| crystal | space group | functional | volume [Å³ per atom] | lab value |
|---|---|---|---|---|
| PbSnO3 | Fd-3m | rev-vdW-DF2 | 15.3 | volume 15.39 Å³/atom (diffraction) |